Computed values

Pb4Cd2O4BrCl3 (P1), +0.75% biaxial strain in the (010) plane
functional: DSH
calculated minimum direct band gap: 4.219 eV

C13H16Ru (P212121), at 4 GPa
functional: HSE06+D3
lattice parameter a: 7.305 Å
unit-cell edge length b: 10.29 Å
cell parameter along the c axis: 11.48 Å
crystallographic density D_x: 2.104 g/cm³
average distance from each atom to its closest neighbor: 1.128 Å
minimum distance from C to its nearest neighbors: 1.074 Å
lab value: C13H16Ru (P212121): a = 7.83, b = 11.043, c = 12.354 Å (single crystal, 150 K, single-crystal X-ray diffraction, on the paper's own axes)

CTe2 (Ibam), at 6 GPa
functional: rVV10
D(E) averaged from about 0.4 eV below to about 0.4 eV above E_F: 0.438 states/eV per atom

C5H10CdN4O4S2 (P212121, #19)
functional: r²SCAN+D3(BJ)
d_max from C to its first coordination shell: 1.327 Å

Sr2CaNAs (Imma, #74)
functional: DFT-PBEsol
lattice parameter a: 7.119 Å
unit-cell edge length b: 9.376 Å
cell parameter along the c axis: 7.218 Å
crystallographic density D_x: 4.195 g/cm³
average distance from each atom to its closest neighbor: 2.579 Å

Tl2MnFCl3 (Immm, #71)
functional: DFT-HSE06
remark: not the ground state
enthalpy of formation: -1.6 eV/atom

lead cadmium tin telluride Pb2CdSnTe4 (Cmme, #67)
functional: DFT-r2SCAN
crystallographic density D_x: 7.381 g/cm³
average distance from each atom to its closest neighbor: 3.139 Å
lattice parameter a: 8.996 Å
unit-cell edge length b: 12.84 Å
cell parameter along the c axis: 9.009 Å

PtSeO4 (Cmcm, #63)
functional: DFT-r2SCAN
remark: doubtful
hole eff. mass (directional harmonic avg.): 2.472 m_e

γ-Nb4N3 (I4/mmm, #139), +4.5% shear, axes [001] and [100]
functional: DFT-r2SCAN
calculated electronic band gap: 0.0 eV
lab value: unstrained Nb4N3 (tetragonal, I4/mmm): band gap 0 eV (a metal, no gap)

Sb2O5 (C2/c, #15)
functional: DFT-PBEsol
volume: 12 Å^3/atom
lab value: volume 11.37 Å³/atom (diffraction)

3R-NbS2, uniaxial strain ∥ [11-20]: +1%
functional: rev-vdW-DF2
volume: 19 Å^3/atom

Sr-Cu-Ag-Zn compound Sr4CuAg3Zn2 (Cm, #8), (001) plane strained biaxially by +2%, remaining dimensions unchanged
functional: DFT-PBEsol
D(E) averaged from about 0.2 eV below to about 0.2 eV above E_F: 0.514 states/eV per atom
ΔE vs. the undeformed cell: 5.033 meV/atom
average in-plane stress (tensile positive): 1.498 GPa

Ti-Mn-Ru compound Ti4Mn3Ru (Pmmm, #47), -1.6% isotropic strain within the (001) plane
functional: DFT-r2SCAN
remark: doubtful
D(E) averaged from about 0.2 eV below to about 0.2 eV above E_F: 0.691 states/eV per atom
degree of spin polarisation around E_F: -68.12 %
largest local magnetic moment (spin contribution): 1.483 Bohr magnetons

vanadium platinum sulfide VPtS4 (P-3m1, #164)
functional: SCAN
remark: doubtful: it includes the strain energy of another functional's geometry
enthalpy of formation: -0.7 eV/atom

indium aluminum antimonide InAl2Sb3 (Imm2, #44), +0.75% shear, axes [010] and [100]
functional: DFT-r2SCAN
hole eff. mass (directional harmonic avg.): 0.171 m_e
ΔE vs. the undeformed cell: 0.109 meV/atom
stress in shear: 0.149 GPa

Sr-Ca-Ga compound SrCa2Ga4 (Immm, #71)
functional: SevenNet-0 (machine-learned potential)
bulk modulus B_0: 36 GPa